Ta4W (R-3m, #166)
functional: PET-OMAD-S (machine-learned potential)
volume: 17 Å³ per atom

Ga2Al5P4As3 (R3m, #160)
functional: rev-vdW-DF2
remark: doubtful: it includes the strain energy of another functional's geometry
energy of formation: -0.5 eV per atom

NiAu2Zn3 (P4/mmm, #123)
functional: HSE
density of states within about 0.2 eV of the Fermi level: 0.243 states/eV per atom

Rb2PdOSe (Imm2), +1.8% shear strain between [010] and [001]
functional: r²SCAN
energy relative to the unstrained cell: 0.149 meV/atom
shear stress: 0.110 GPa

Rb2KAu3Bi2 (R-3m, #166), external pressure of 3 GPa
functional: vdW-DF-cx
theoretical smallest direct gap: 0.736 eV

Ag2AuSF2 (C2/c, #15)
functional: GGA-PBEsol
density: 8.129 g/cm³
mean distance to the nearest neighbour: 2.299 Å
lattice constant a: 6.002 Å
lattice constant b: 11.68 Å
lattice constant c: 5.896 Å
β of the conventional cell: 107.4 °

Pb4SnTe5 (R-3m), -3% biaxial strain in the (0001) plane, other dimensions held
functional: GGA-PBEsol
lowest optical phonon at the zone centre (negative if imaginary): 36.99 cm⁻¹

WSSe (R3m, #160)
functional: HSE06+D3(BJ)
theoretical smallest direct gap: 2.413 eV
lab value: WSSe (alloy, P63/mmc): optical gap = 1.77 eV (1 layer, micro-photoluminescence peak)

AuIrS2 (R-3m)
functional: HSE
theoretical smallest direct gap: 2.591 eV

InSnSb (P3m1)
functional: HSE
lowest optical phonon at the zone centre (negative if imaginary): 71.60 cm⁻¹

TaNiGa (I4mm, #107)
functional: r2SCAN+rVV10
theoretical band gap: 0.0 eV

MgGe2O5 (Cmcm)
functional: GGA-PBEsol
energy of formation: -2.0 eV per atom